DFT results

SevenNet-l3i5 (machine-learned potential) gives the lead zirconium niobium oxide Pb₃ZrNb₂O₉ (P4/mmm) a formation energy of -2.07 eV/atom.
RPBE predicts that the Mn-Fe-Ni compound MnFeNi₂ (P4/mmm) ((001) biaxial strain, ε = -1%) has a magnetic moment of 0.00 μ_B/atom.
DFT (LDA) gives W2Mo2Se3Te5 (P3m1) (-0.8% biaxial strain in the (0001) plane) a harmonic average of the effective mass of holes over crystal directions of 0.739 m₀.
DFT-PBEsol predicts that tetragonal rutile VO₂ has an electronic density of states near the Fermi level (within about 0.2 eV) of 0.502 states/eV per atom, a spin polarization near the Fermi level of 82.01 % and a largest local spin magnetic moment μ_spin of 0.794 μB.
vdW-DF-cx predicts that an ultrathin sheet of ordered MoS₀.₅Se₁.₅ (uniaxially strained by +1.5% along a shortest lattice vector) (remark: doubtful) has an E_vac − E_CBM of 3.88 eV.
PET-MAD-S 1.6 (machine-learned potential) gives ordered PbS₀.₅Se₀.₅ (Fd3̄m) a formation energy of -0.69 eV/atom.
rev-vdW-DF2 predicts that W4PBr (P4mm) has an electronic density of states near the Fermi level (within about 0.2 eV) of 0.658 states/eV per atom.
DFT (r2SCAN) gives Zn₃S₂Se (P3m1) ((0001) biaxial strain, ε = +1.5%) an a of 3.932 Å, a c lattice constant of 18.82 Å, a density of 4.470 g/cc, a mean distance to the closest neighbouring atom of 2.363 Å, a minimum first-shell distance around Se of 2.428 Å and a distance from Se to its farthest first-shell neighbor of 2.454 Å.
DFT-PBEsol predicts that the Ag-In-Sn compound Ag₃In₄Sn (Pm) has an electronic density of states near the Fermi level (within about 0.2 eV) of 0.377 states/eV per atom.
In experiments on GaSb (F-43m), the microindentation hardness is 4.48 GPa, the longitudinal speed of sound is 4.26 km/s (298 K), the transverse speed of sound is 2.52 km/s and the Debye temperature is 269 K (zincblende, calorimetric, low-temperature limit). DFT-PBE predicts that the gallium antimonide GaSb has a calculated Vickers hardness (empirical relation) of 4.310 GPa, a polycrystalline longitudinal sound velocity of 3.976 km/s, a polycrystalline transverse sound velocity of 2.320 km/s and a θD from the mean sound velocity of 246.6 K.
PET-OMat-S (machine-learned potential) gives L10 NiFe (ε_[110] = -2%, uniaxial) a lowest optical phonon frequency at Γ (imaginary shown as negative) of 196.2 cm⁻¹.
DFT (LDA) predicts that ordered Sn₀.₂₅Si₀.₇₅ (P3m1) (fixed GeSi₃ cell) has an electronic density of states near the Fermi level (within about 0.2 eV) of 0.118 states/eV per atom.
DFT (LDA) gives Sn2GeC (Pmm2) (remark: doubtful: it includes the strain energy of another functional's geometry) a formation energy of 0.63 eV/atom.
Experimentally, Fe2Sc (P63/mmc) has a = 4.974, c = 8.135 Å (300 K, powder XRD). DFT-PBEsol gives C14 Fe₂Sc (P6₃/mmc) (non-spin-polarized) an a of 4.734 Å, a density of 6.739 g/cc and a mean distance to the closest neighbouring atom of 2.486 Å.
DFT-PBE gives the iridium platinum nickel silicide IrPt₂NiSi₄ (Pm) ((100) biaxial strain, ε = -3%) an electronic density of states near the Fermi level (within about 0.2 eV) of 0.241 states/eV per atom.
DFT (LDA) predicts that Ti₂N₂O (Cmc2₁) (under +3.6% shear between [100] and [001]) has a conduction-band effective mass of 0.93 m₀.
DFT-PBE predicts that ordered VGe₀.₅Sn₀.₅ (R3m) (remark: without LO-TO splitting) has a highest Γ-point phonon frequency of 265 cm⁻¹.
DFT (LDA) gives the lanthanum scandium aluminum oxide La₂ScAlO₆ (P4/mmm) an elastic stiffness coefficient c13 of 106.7 GPa, an elastic stiffness coefficient c33 of 397.7 GPa and an elastic stiffness coefficient c44 of 88.75 GPa.
DFT-PBEsol gives CsRbClI (P4mm) (-2.4% biaxial strain in the (001) plane) a theoretical bandgap energy of 4.09 eV.
DFT (LDA) gives ordered In₀.₅Al₀.₅Sb (P3m1) (uniaxial strain ∥ [112̄0]: +1.5%, transverse dimensions constant) (remark: doubtful: the gap is so narrow that the bands may be crossed or inverted) a theoretical bandgap energy of 0.07 eV.
DFT-PBEsol gives the magnesium tin oxide MgSnO₃ (R3̄) (R3̄ chemical order, 38% hetero-pairs) a density of 5.601 g/cc, a mean distance to the closest neighbouring atom of 2.019 Å, an a of 5.281 Å and a c lattice constant of 28.14 Å.
DFT-PBEsol predicts that Ba2TiSnO6 (Fm-3m) (+1.6% biaxial strain in the (001) plane) (remark: without LO-TO splitting) has a highest Γ-point phonon frequency of 732 cm⁻¹.
DFT-PBEsol predicts that ordered Sn₀.₃₁₂₅Ge₀.₃₁₂₅Si₀.₃₇₅ (Cm) has a minimum first-shell distance around Sn of 2.554 Å and a distance from Sn to its farthest first-shell neighbor of 2.751 Å.
PET-MAD-S 1.6 (machine-learned potential) predicts that Ti₅HfC₃N₃ (Cm) has a Hill shear modulus of 176.6 GPa, a VRH Young's modulus of 431.6 GPa, a ν (Hill average) of 0.223, a polycrystalline longitudinal sound velocity of 8.593 km/s, a polycrystalline transverse sound velocity of 5.134 km/s and a θD from the mean sound velocity of 778.9 K.
DFT-PBE predicts that the Fe-Co-Ni compound FeCo₂Ni (P4/mmm) has an electronic density of states near the Fermi level (within about 0.2 eV) of 0.910 states/eV per atom, an avg. Fermi velocity vF of 3.306 10⁵ m/s, a spin polarization near the Fermi level of -64.32 % and a largest local spin magnetic moment μ_spin of 2.696 μB.
DFT-PBEsol gives ordered PbZr₀.₅Ti₀.₅O₃ (P4/mmm) (remark: doubtful) a conduction-band effective mass of 0.75 m₀.
Experiment gives unstrained Ge3N4 (Fd-3m) a highest zone-centre phonon of 856 cm⁻¹ (powder, Raman spectroscopy). DFT-PBEsol predicts that beta-Ge₃N₄ ((0001) biaxial strain, ε = +2%) (remark: without LO-TO splitting) has a highest Γ-point phonon frequency of 856 cm⁻¹.
DFT-PBE gives the potassium iron telluride KFeTe₂ (C2/c) ((010) biaxial strain, ε = +1.5%) a largest local spin magnetic moment μ_spin of 2.929 μB, an energy relative to the unstrained structure of 1.612 meV atom⁻¹ and a mean in-plane stress (negative in compression) of 0.496 GPa.
PET-MAD-S 1.6 (machine-learned potential) predicts that BiSbTe₂ (P3m1) (remark: doubtful: it includes the strain energy of another functional's geometry) has a formation energy of -0.15 eV/atom.
revTPSS predicts that MnP-type ZrTe (Pnma) has a formation energy of -0.98 eV/atom.
DFT-PBE predicts that the hafnium oxide HfO₂ (Pca2₁) ((001) biaxial strain, ε = -2%) has a conduction-band effective mass of 2.16 m₀.
MACE-MPA-0 (machine-learned potential) predicts that Pd₂GeSi₂ (I4/mmm) (remark: doubtful: it relaxed to a cell whose proportions differ from the given one's by over 8%) has a lowest optical phonon frequency at Γ (imaginary shown as negative) of -32.54 cm⁻¹.